{"compound": "Ta3Mn3Sn2", "space_group": "P-6m2", "method": "revTPSS", "remark": "doubtful: it includes the strain energy of another functional's geometry", "E_f [eV per atom]": 0.07}
{"compound": "cubic indium germanate", "system": "(001)-plane biaxial strain: +2%", "method": "PET-OMat-S (machine-learned potential)", "cell volume per atom [Å^3/atom]": 11.3, "measured": "unstrained In2Ge2O7 (C2/m): volume = 12.54 Å³/atom (diffraction)"}
{"compound": "ordered LiCl0.5I0.5", "space_group": "R-3m", "system": "(10-10)-plane biaxial strain: -3.6%", "method": "LDA", "static εr": 16.7}
{"compound": "Mo2CoNi", "space_group": "Pmmm", "method": "PET-OMat-S (machine-learned potential)", "cell volume per atom [Å^3/atom]": 13.0}
{"compound": "SrCaRu2O6", "space_group": "I-42m", "method": "SevenNet-l3i5 (machine-learned potential)", "cell volume per atom [Å^3/atom]": 12.2}
{"compound": "ScGaB2N4", "space_group": "P-42m", "method": "SCAN", "harmonic mean of the directional hole effective masses [m₀]": 1.232}
{"compound": "YInN2", "space_group": "R-3m", "method": "PET-OMAD-S (machine-learned potential)", "C44 [GPa]": 71.96, "νH": 0.284, "longitudinal wave velocity of the polycrystalline aggregate [km/s]": 6.216, "aggregate shear-wave velocity VS [km/s]": 3.413, "ΘD (elastic) [K]": 477.4}
{"compound": "GdNi2Si3", "space_group": "P6/mmm", "method": "PET-OMat-S (machine-learned potential)", "minimum optical phonon frequency ω_min at the Γ point (imaginary modes negative) [1/cm]": 120.2}
{"compound": "PtCo2NiSi8", "space_group": "R3m", "method": "SevenNet-l3i5 (machine-learned potential)", "isotropic shear modulus μ (Hill approximation) [GPa]": 28.85, "aggregate Young's modulus Y (VRH) [GPa]": 81.55, "C11 [GPa]": 197.3, "C12 [GPa]": 130.6, "C13 [GPa]": 137.0, "C33 [GPa]": 209.6}
{"compound": "GeSi13", "space_group": "R3", "method": "r2SCAN", "E_f [eV per atom]": 0.00}
{"compound": "Pb2HfTiO6", "space_group": "P4/mmm", "method": "PBEsol", "remark": "doubtful", "conduction-band effective mass [m₀]": 0.75}
{"compound": "CdGeSb2Se5", "space_group": "P3m1", "system": "+1% (0001) biaxial strain, out-of-plane dimension fixed", "method": "LDA", "calculated band gap [eV]": 0.17}
{"compound": "rubidium hexafluoroplatinate(IV) (Rb2PtF6)", "space_group": "P-3m1", "method": "PBE", "static εr": 7.5}
{"compound": "Al2NP", "space_group": "P3m1", "method": "PBE+D3(BJ)", "electronic DOS in a window of about ±0.4 eV centered on the Fermi energy [states/eV per atom]": 0.189}
{"compound": "GaTaO4", "space_group": "Cmc21", "method": "PBE", "E_f [eV per atom]": -2.26}
{"compound": "MgCuPCl", "space_group": "Pmm2", "system": "at 1.5 GPa", "method": "PET-OMAD-S (machine-learned potential)", "cell volume per atom [Å^3/atom]": 20.2}
{"compound": "β-Si3N4", "space_group": "P63/m", "method": "r2SCAN", "cell volume per atom [Å^3/atom]": 10.4, "measured": "volume = 10.42 Å³/atom (diffraction)"}
{"compound": "In2GaAlN4", "space_group": "P3m1", "method": "revPBE", "calculated band gap [eV]": 0.55}
{"compound": "platinum disulfide (PtS2)", "system": "two-dimensional crystal", "method": "PBE", "CBM depth below vacuum [eV]": 4.59}
{"compound": "ordered Bi2Se0.75S0.25", "space_group": "P3m1", "method": "PBE+D3(BJ)", "electronic DOS in a window of about ±0.4 eV centered on the Fermi energy [states/eV per atom]": 0.438}
{"compound": "Bi6Se2Te7", "space_group": "C2/m", "method": "LDA", "calculated band gap [eV]": 0.37}
{"compound": "W3ReSe2Te6", "space_group": "Pm", "method": "optB88-vdW", "electronic DOS in a window of about ±0.4 eV centered on the Fermi energy [states/eV per atom]": 0.351}
{"compound": "Li2HgSn", "space_group": "F-43m", "method": "AM05", "E_f [eV per atom]": -0.36}
{"compound": "CrFePd6", "space_group": "I4mm", "method": "SevenNet-0 (machine-learned potential)", "minimum optical phonon frequency ω_min at the Γ point (imaginary modes negative) [1/cm]": 71.32}
{"compound": "NiAs-type CrSb", "space_group": "P63/mmc", "method": "LDA", "electronic DOS in a window of about ±0.2 eV centered on the Fermi energy [states/eV per atom]": 0.691, "spin polarization around the Fermi energy [%]": 22.66, "maximum local spin moment [Bohr magnetons]": 2.287, "measured": "ordered moment = 2.7 μB (B8_1 (NiAs type), for Cr, given as 2S, below Neel point, neutron diffraction)"}
{"compound": "Hf2SnO6", "space_group": "P-3m1", "system": "at 7.5 GPa", "method": "PBEsol", "cell volume per atom [Å^3/atom]": 10.4}
{"compound": "MgGeZn2O4", "space_group": "Pm", "system": "lattice parameters set to MgCdZn2O4 values", "method": "RPBE", "calculated band gap [eV]": 1.38}
{"compound": "AuBiCl4", "space_group": "Cmmm", "method": "vdW-DF-cx", "calculated direct band gap [eV]": 0.920}
{"compound": "wurtzite beryllium oxide", "space_group": "P6_3mc", "system": "+0.8% uniaxial strain parallel to [0001]", "method": "PBEsol", "mean strain normal to the load axis [%]": -0.123}
{"compound": "LiZn2O3", "space_group": "C2/c", "method": "MACE-MPA-0 (machine-learned potential)", "minimum optical phonon frequency ω_min at the Γ point (imaginary modes negative) [1/cm]": 78.66}
{"compound": "YHfNbAl", "space_group": "Pmm2", "method": "PBE", "unit-cell parameter a [Å]": 3.136, "unit-cell edge length b [Å]": 4.954, "cell length c [Å]": 5.562, "density [g/cc]": 7.442, "mean NN distance [Å]": 3.004}
{"compound": "InGaAl2N4", "space_group": "I-4", "method": "r2SCAN+D3(BJ)-ATM", "cell volume per atom [Å^3/atom]": 11.7}